Computed values

Compound	Space group	Theory	Average volume per atom [Å³ per atom]	measured
lanthanum iron silicide (La4FeSi)	P-1	DFT-r2SCAN	29.5	-
MgNb2B6	P6/mmm	DFT-r2SCAN	9.2	-
Cs3Hf2P5S18	Cc	r2SCAN+rVV10	27.9	volume 27.99 Å³/atom (180 K, diffraction)
intermetallic Rh6CuGa5	Cmmm	DFT-r2SCAN	13.3	-
intermetallic Hf3V8Mo	P3m1	DFT-r2SCAN	15.6	-
Pd8Si2S	C2/m	DFT-r2SCAN	14.6	-
C12H12CdO6	C222_1	r2SCAN+rVV10	9.5	-
intermetallic VRhSn	F-43m	DFT-r2SCAN	18.1	-